DFT results

Ba₅Rh₅Ga (Amm2)
functional: DFT (r2SCAN)
atomic volume: 28.9 A^3/atom

CuS (F4̄3m)
functional: r²SCAN+rVV10
atomic volume: 17.0 A^3/atom
experiment: CuS (P63/mmc): volume 17.04 Å³/atom (diffraction)

Cu₂AuSn (Pmmn)
functional: DFT (r2SCAN)
atomic volume: 15.7 A^3/atom

VWCl6 (R-3)
functional: r²SCAN+U
atomic volume: 22.6 A^3/atom